First-principles data

## CuInSe2 (P3m1), (11-20) surface, 6.1 Å film
PBEsol results
VBM depth below vacuum: 5.07 eV
lab value: CuInSe2 (I-42d): ionisation energy = 5.65 eV (single crystal, (011) face, photoelectron spectroscopy)

## ordered Mg₀.₅Zn₀.₅O (#123), (110) facet, 6.4 Å film
LDA results
E_surf: 1.05 J m-2

## Mo2S2SeTe (P3m1), neutral Se vacancy, 24-atom cell
PBE+D3(BJ) results
remark: doubtful
total spin moment ms of the cell: 0.124 Bohr magnetons
highest spin moment of any atom: 0.039 Bohr magnetons

## CdZnSSe (#156), V_S⁰, 36-atom cell, from the pure elements
PBE results
energy of formation: 2.74 eV

## L21 FeCo₂Ge
PBE results
remark: doubtful
D(E) averaged from about 0.2 eV below to about 0.2 eV above EF: 0.806 states/eV per atom
spin polarisation near the Fermi level: -53.66 %

## GaNb4Se8 (F-43m), neutral Nb vacancy, 26-atom cell
PBEsol results
D(E) averaged from about 0.4 eV below to about 0.4 eV above EF: 0.517 states/eV per atom

## WMo₂Si₆ (#21)
PBEsol results
remark: doubtful
shear modulus (VRH average): 157.8 GPa
Young's modulus (Voigt–Reuss–Hill average): 382.7 GPa
ν (Hill average): 0.212
aggregate compressional wave velocity VP: 7.584 km s⁻¹
transverse sound velocity vt of the polycrystalline aggregate: 4.582 km s⁻¹
Debye temperature from elastic constants: 635.6 K

## Nb₃WSi₈ (#71)
MACE-MPA-0 (machine-learned potential) results
formation energy: -0.45 eV per atom